{"formula": "HfWCSi", "sg": "R3m, No. 160", "case": "same cell size and shape as WTiCSi", "xc": "r2SCAN meta-GGA", "calculated VBM–CBM gap [eV]": 0.00}
{"formula": "Co4VTa", "sg": "F-43m, No. 216", "case": "same cell size and shape as TaNbCo4", "xc": "DFT (PBEsol)", "mean distance to the closest neighbouring atom [angstrom]": 2.476, "average distance from the V site to its 16 nearest neighbors [angstrom]": 2.782}
{"formula": "BiK4SbO5", "sg": "Amm2, No. 38", "xc": "rev-vdW-DF2", "formation energy from the elements [eV atom⁻¹]": -1.47}
{"formula": "VTiC2", "sg": "Imma, No. 74", "xc": "r2SCAN meta-GGA", "remark": "doubtful: it includes the strain energy of another functional's geometry", "energy relative to the R-3m ordering [meV atom⁻¹]": 12.96}
{"formula": "ordered In0.5Al0.5P0.5As0.5", "sg": "Pmm2, No. 25", "case": "at p = 0.5 GPa", "xc": "DFT (PBE)", "a-axis lattice constant [angstrom]": 4.097, "lattice constant b [angstrom]": 4.127, "c [angstrom]": 5.831, "theoretical density [g/cm3]": 4.172, "mean distance to the closest neighbouring atom [angstrom]": 2.470, "shortest Al–neighbor distance in the first coordination shell [angstrom]": 2.415}
{"formula": "CdBa2B6O12", "sg": "R-3, No. 148", "case": "same cell size and shape as Ba2MgB6O12", "xc": "DFT (PBE)", "mean distance to the closest neighbouring atom [angstrom]": 1.535, "average distance from the Cd site to its 6 nearest neighbors [angstrom]": 2.317}
{"formula": "15R-SiC", "case": "+1% strain applied along the [0001] axis", "xc": "GFN1-xTB (tight binding)", "mean atomic volume [Å³/atom]": 11.4, "lab value": "unstrained SiC (P3m1): volume 10.34 Å³/atom (diffraction)"}
{"formula": "InSc2N3", "sg": "P-3m1, No. 164", "xc": "DFT (PBEsol)", "static dielectric constant": 45.7}
{"formula": "Ta6ZrC7", "sg": "R-3m, No. 166", "xc": "DFT (PBEsol)", "single-crystal elastic constant C33 [GPa]": 576.3, "single-crystal elastic constant C44 [GPa]": 265.1}
{"formula": "NbVCN", "sg": "P4/mmm, No. 123", "xc": "DFT (PBE)", "mean atomic volume [Å³/atom]": 10.0}
{"formula": "AlBN2", "sg": "R3, No. 146", "xc": "PBE+D3(BJ)", "calculated lowest direct band-gap energy E_dir [eV]": 2.131}
{"formula": "SnWS4", "sg": "P-3m1, No. 164", "case": "same cell size and shape as WReS4", "xc": "vdW-DF-cx", "near-Fermi-level density of states (DOS, window half-width ≈ 0.4 eV) [states/eV per atom]": 0.326}